Crystal, Symmetry, System, Functional, Computed smallest direct gap [eV], measured
AlO, Imm2, "-3% biaxial strain in the (010) plane, other dimensions held", DFT-LDA, 2.243, -
tetragonal O4PbW, -, +1% uniaxial strain along [001], HSEsol, 4.574, unstrained O4PbW (I41/a): optical gap = 4.3 eV (exciton peak from polarized reflectivity)
C10H10Br4N2Pt, C2/m, -, RS-DDH+SOC, 2.367, -
Ta3NbO10, P1, -3% uniaxial strain along [100], DD-RSH-CAM, 5.281, -
C2H7N3O2, P-1, -, DD-PBE0, 7.032, -
C6H21BN3P, Cc, -, HISS, 6.876, -
Bi3S2Te, P-3m1, -, M11, 2.933, -
Br6CdPb2, P-31m, -, HSE, 3.678, -